Rb2CuF5 (rubidium copper fluoride) (P4/mmm) | MGGAC (remark: not the ground state) | maximum atom-resolved spin moment: 1.246 Bohr magnetons
LiCo2GaSe4 (I-42m) | SCAN+rVV10 | maximum atom-resolved spin moment: 2.409 Bohr magnetons
CoGa2Se4 (I-42m) | LDA | maximum atom-resolved spin moment: 2.030 Bohr magnetons
LaTi2GaC (P4/mmm) | r²SCAN+SOC | maximum atom-resolved spin moment: 0.638 Bohr magnetons | maximum magnitude of the site-projected orbital moment: 0.015 Bohr magnetons
Ba2CoGe (barium cobalt germanide) (Cm) | PBEsol (remark: doubtful) | maximum atom-resolved spin moment: 0.383 Bohr magnetons
Sr2IrNiO6 (strontium iridium nickel oxide) (I4/m) | HSE06 | maximum atom-resolved spin moment: 1.790 Bohr magnetons
GdVO4 (gadolinium vanadium oxide) (P4/nbm) | optB86b-vdW+U | maximum atom-resolved spin moment: 6.842 Bohr magnetons
CoPtF6 (cobalt platinum fluoride) (R-3), under biaxial strain of -1.6% in the (10-10) plane | r²SCAN+rVV10 | maximum atom-resolved spin moment: 2.695 Bohr magnetons
Cs2MoOF5 (I4mm), -3.6% biaxial strain in the (001) plane, other dimensions held | HSE06 | maximum atom-resolved spin moment: 0.532 Bohr magnetons | E_strained − E_unstrained: 6.089 meV per atom | average in-plane normal stress (+ tensile, − compressive): -1.340 GPa
CrGa2S4 (P-3m1) | HSE06 | maximum atom-resolved spin moment: 3.685 Bohr magnetons
orthorhombic CuGeO3, under biaxial strain of +1% in the (001) plane | r²SCAN+rVV10 (remark: not the ground state) | maximum atom-resolved spin moment: 0.689 Bohr magnetons
CoZnSn2O6 (R3) | r²SCAN+rVV10 | maximum atom-resolved spin moment: 2.629 Bohr magnetons
KCoO2 (P4/nmm), -1% biaxial strain in the (001) plane | r2SCAN (remark: not the ground state) | maximum atom-resolved spin moment: 2.807 Bohr magnetons | E_strained − E_unstrained: 1.737 meV per atom | average in-plane normal stress (+ tensile, − compressive): -1.961 GPa
BrGdO (P4/nmm) | TASK | maximum atom-resolved spin moment: 6.754 Bohr magnetons
InMnGaF6 (indium manganese gallium fluoride) (P312), +3% biaxial strain parallel to (0001), zero out-of-plane strain | AM05 | maximum atom-resolved spin moment: 4.630 Bohr magnetons | E_strained − E_unstrained: 10.71 meV per atom | average in-plane normal stress (+ tensile, − compressive): 3.215 GPa
CsCuAlF6 (cesium copper aluminum fluoride) (C2) | v2-sregTM | maximum atom-resolved spin moment: 0.764 Bohr magnetons
Mg-Sc-Co compound MgSc3Co2 (P4/mmm) | PBEsol+SOC | maximum atom-resolved spin moment: 0.569 Bohr magnetons | maximum magnitude of the site-projected orbital moment: 0.029 Bohr magnetons
CoCu2Se4Si (I-42m) | HSE06 (remark: not the ground state) | maximum atom-resolved spin moment: 2.598 Bohr magnetons
InMn2O6Sb (R3) | r2SCAN (remark: not the ground state) | maximum atom-resolved spin moment: 4.338 Bohr magnetons; vs experimental value: InMn2O6Sb (alloy, R3): ordered moment 3.2 μB (for Mn, 2 K, neutron powder diffraction)
HfV2N (hafnium vanadium nitride) (P4/nmm), lattice parameters set to HfTa2N values | PBEsol (remark: doubtful: two programs disagree under PBEsol) | maximum atom-resolved spin moment: 0.470 Bohr magnetons
Ni2O6SbSc (R3) | PBEsol+U (remark: not the ground state) | maximum atom-resolved spin moment: 1.753 Bohr magnetons; vs experimental value: ordered moment 1.72 μB (for Ni, 4 K, neutron powder diffraction)
CaTiF5 (calcium titanium fluoride) (C2/c) | r2SCAN | maximum atom-resolved spin moment: 0.756 Bohr magnetons
Ca2F2Fe2OS2 (I4/mmm) | HSE06 | maximum atom-resolved spin moment: 3.467 Bohr magnetons
Cd2MnI5Cl (Cm), +1.5% uniaxial strain along [100] | r2SCAN | maximum atom-resolved spin moment: 4.531 Bohr magnetons